[r²SCAN] wurtzite BP, -1.5% [11-20] uniaxial strain: theoretical E_g (direct) = 2.723 eV [measured: BP (F-43m): smallest direct gap 4.25 eV (film, photo- and electroreflectance)]